{"formula": "Nb4GaC2P", "sg": "P-6m2", "xc": "optPBE-vdW", "mean density of states in a window of roughly ±0.2 eV centred on EF [states/eV per atom]": 0.391}
{"formula": "Ti4CN3", "sg": "#65", "case": "under uniaxial strain of -1.6% in the [010] direction", "xc": "PET-OMAD-S (machine-learned potential)", "volume [Å^3/atom]": 9.3}
{"formula": "MgZn7O8", "sg": "#8", "case": "+0.8% (100) biaxial strain", "xc": "r²SCAN", "cell length a [angstrom]": 10.41, "b-axis lattice constant [angstrom]": 6.541, "c lattice constant [angstrom]": 7.587, "mass per unit volume [g/cm^3]": 5.297, "average nearest-neighbor distance ⟨dNN⟩ [angstrom]": 1.975, "shortest bond length from O to its first coordination sphere [angstrom]": 1.962}
{"formula": "tetragonal SrTiO3", "sg": "I4/mcm", "case": "-3% biaxial strain in the (001) plane", "xc": "GGA-PBEsol", "calculated bandgap [eV]": 2.15, "measured": "unstrained SrTiO3 (perovskite, I4/mcm): band gap 3.26 eV (single crystal, 3 K, optical absorption)"}
{"formula": "Nb2Fe3Ni4", "sg": "C2/m", "xc": "SevenNet-l3i5 (machine-learned potential)", "ΔHf [eV/atom]": -0.17}
{"formula": "PtNi", "sg": "#59", "xc": "GGA-PBEsol", "ΔHf [eV/atom]": -0.04, "measured": "PtNi (P4/mmm): formation enthalpy -19 kJ/mol (298 K, calorimetry)"}
{"formula": "gamma-Si3N4", "sg": "#227", "case": "under uniaxial strain of -0.8% in the [110] direction", "xc": "HSE06", "calculated smallest direct gap [eV]": 4.752, "harmonic average of the effective mass of holes over crystal directions [m₀]": 0.712, "total energy per atom referenced to zero strain [meV per atom]": 1.155, "σ (uniaxial, tension positive) [GPa]": -5.537, "measured": "unstrained Si3N4 (γ, spinel, Fd-3m): band gap 5.05 eV (direct)"}
{"formula": "wurtzite BeTe", "xc": "HSE06", "calculated smallest direct gap [eV]": 3.546, "measured": "BeTe (zinc blende, F-43m): smallest direct gap 4.1 eV (300 K, optical reflection)"}